According to r2SCAN+rVV10, Cs5Ti2S6 (space group C2/c, no. 15) has a magnetisation of 0.024 T.

At the r²SCAN level, Ta2MnFeIr2Zn2 (space group P-4m2, no. 115) shows a magnetisation of 0.15 T and a spin polarisation at Fermi level of 20 %.

At the r²SCAN level, NiPt2 (space group Cmcm, no. 63) shows a magnetisation of 0.42 T and a spin polarisation at Fermi level of -48 %.

According to r²SCAN, Fe2Pd3Pt3 (space group Pmmm, no. 47) has a magnetisation of 0.94 T and a spin polarisation at Fermi level of -44 %.

At the r²SCAN level, Ac5Sn2O12 (space group C2/m, no. 12) shows a magnetisation of 0.036 T and a spin polarisation at Fermi level of -96 %.

At the r2SCAN+U+rVV10 level, CeMnBr6 (space group P-31m, no. 162) shows a magnetisation of 0.22 T.

According to r²SCAN, Y8ZnC4 (space group C2/m, no. 12) has a magnetisation of 0.048 T and a spin polarisation at Fermi level of 30 %.

According to r2SCAN+U, NiNbO4 (space group C2/m, no. 12) has a magnetisation of 0.16 T and a spin polarisation at Fermi level of 100 %.

According to r²SCAN, WFe4Pd (space group F-43m) has a magnetisation of 1.29 T and a spin polarisation at Fermi level of -33 %.

According to r²SCAN, Eu3Rh8B6 (space group Fmmm, no. 69) has a magnetisation of 1.01 T and a spin polarisation at Fermi level of 55 %.

According to r2SCAN+U+rVV10, NaCaCrCl6 (space group P-31c) has a magnetisation of 0.16 T.

At the r2SCAN+U level, CsTiP2O7 (space group P21/c) shows a magnetisation of 0.072 T.

According to r2SCAN+U, MnP2O7 (space group P63/m) has a magnetisation of 0.29 T.

At the r²SCAN level, FePt6Cu (space group P4/mmm, no. 123) shows a magnetisation of 0.46 T and a spin polarisation at Fermi level of 2 %. In experiments on FePt6Cu (alloy, Pm-3m), the saturation moment per atom is 0.5125 μB (5 K, SQUID magnetization at 5 T).

According to r²SCAN, SrAg3Pd4O12 (space group Im-3, no. 204) has a magnetisation of 0.028 T and a spin polarisation at Fermi level of 2 %.

According to r²SCAN, Co2Si3 (space group P-4c2, no. 116) has a magnetisation of 0.19 T and a spin polarisation at Fermi level of -19 %.

According to r²SCAN, CrFeCo2 (space group P4/mmm, no. 123) has a magnetisation of 0.47 T and a spin polarisation at Fermi level of -91 %.

According to r2SCAN+rVV10, Rb3NiO2 (space group P42/mnm, no. 136) has a magnetisation of 0.083 T.

At the r²SCAN level, Cs3GdF6 (space group I4/m, no. 87) shows a magnetisation of 0.34 T.

At the r2SCAN+U+rVV10 level, MnOAt2 (space group C2/m) shows a magnetisation of 0.39 T and a spin polarisation at Fermi level of 7 %.

At the r2SCAN+U level, RbCaTiF6 (space group Imma, no. 74) shows a magnetisation of 0.081 T.

According to r2SCAN+rVV10, CsYCuBr6 (space group P1, no. 1) has a magnetisation of 0.039 T.

According to r2SCAN+U, Rb2PbPu3O12 (space group P-1, no. 2) has a magnetisation of 0.076 T.

According to r²SCAN, LaY2Pt (space group Cmcm, no. 63) has a magnetisation of 0.10 T and a spin polarisation at Fermi level of 26 %.